crystal	space group	case	experiment	theory	remark	largest single-site spin moment (m_max) [μ_B]
rhombohedral Cr1 F3	R-3c	-	ordered moment 3 μB (rhombohedral VF3 type, for Cr, neutron diffraction)	DFT-LDA	-	2.971
orthorhombic Fe1 O4 Ta1	F222	-	Fe1 O4 Ta1 (P42/mnm): ordered moment 2.96 μB (for Fe, 77 K)	r2SCAN+rVV10	-	3.998
Na5EuNbAs4	Cc	-	-	PBE+U	-	6.740
orthorhombic Ba1 Cr1 Mn1 O4	Pmn21	-	-	r²SCAN	-	3.720
tetragonal Al1 Fe2 Mn1	I4/mmm	-	-	HSEsol	-	3.394
triclinic B2 Ba1 Mn2 O7	P1	-	-	r²SCAN	-	3.780
K4FeO3	C2/m	-	-	r²SCAN	-	3.540
MgCr4O8	R-3m	-	-	GGA-PBEsol	-	2.640
cubic Cr1 O4 Pd2	Fd-3m	-	-	PBE+U	-	3.460
monoclinic Cu1 Fe1 O7 Ta2	C2	-	-	TPSS	-	3.905
triclinic Cu2 Mn5 O14 Si4	P-1	-	-	PBE+U	-	4.610
orthorhombic Fe1 O4 Sb1	F222	biaxial ε_∥ = +0.8%, (100) plane	-	r2SCAN+rVV10	-	3.843
hexagonal Fe6 Ge6 Zr1	P6/mmm	-	ordered moment 1.96 μB (for Fe, 2 K, powder neutron diffraction)	GGA-PBE	-	2.040
CoZnO2	P3m1	+1.5% biaxial strain in the (0001) plane, other dimensions held	-	LDA+U	not the ground state	2.732
monoclinic Ca3 Cr1 O6 Ru1	C2/c	-	-	PBE+U	-	3.520
monoclinic Br1 Cl1 H4 Mn1 O2	Cm	+1.5% axial strain in the [010] direction	-	GGA-PBE	-	4.122